Simulation summary

AlMnSi in P4/nmm was studied in r²SCAN (remark: doubtful), where its volume equals 13.9 Å³ per atom.

Within PET-OMat-S (machine-learned potential), ScSe2 in C2/m is found to have a volume of 24.9 Å³ per atom.

BiSbSSeTe in Pm was studied in r²SCAN+D3(BJ), where its volume equals 29.3 Å³ per atom.

Within r²SCAN, IrTaTi2 in P4/mmm is found to have a volume of 16.1 Å³ per atom.

Within PET-OMat-S (machine-learned potential), Ni2Fe7 in P-3m1 is found to have a volume of 11.5 Å³ per atom.

SnIn2Ag2 in P4/mbm was studied in PBEsol, where its volume equals 21.8 Å³ per atom.

In experiments on Ta (P-421m), the volume is 18.41 Å³/atom (diffraction). Ta in P63/mmc was studied in r²SCAN, where its volume equals 18.6 Å³ per atom.

Experiment gives CdGeO3 (C2/c) a volume of 13.41 Å³/atom (diffraction). CdGeO3 in C2/c was studied in r²SCAN, where its volume equals 13.0 Å³ per atom.

Within PBEsol, Mg3Y3PtCu2 in P-62m is found to have a volume of 20.8 Å³ per atom.

Within LDA, AuZr2Ge2 in P4/mbm is found to have a volume of 17.5 Å³ per atom.

Within r²SCAN, Sr2P in Fd-3m is found to have a volume of 42.2 Å³ per atom.

Within r²SCAN, Sr2UNiO6 in Fm-3m is found to have a volume of 13.6 Å³ per atom.

Within MACE-MPA-0 (machine-learned potential), Ba2IrCuS6 in I4/m is found to have a volume of 23.2 Å³ per atom.

Measurements on LuRbO2 (R-3m) find a volume of 15.98 Å³/atom (diffraction). LuRbO2 in P63/mmc was studied in PBEsol, where its volume equals 15.9 Å³ per atom.

HgCu2GeSe3Te in Amm2 was studied in PBEsol, where its volume equals 24.2 Å³ per atom.

Within PBEsol, YNiAl2 in Cmcm is found to have a volume of 17.4 Å³ per atom.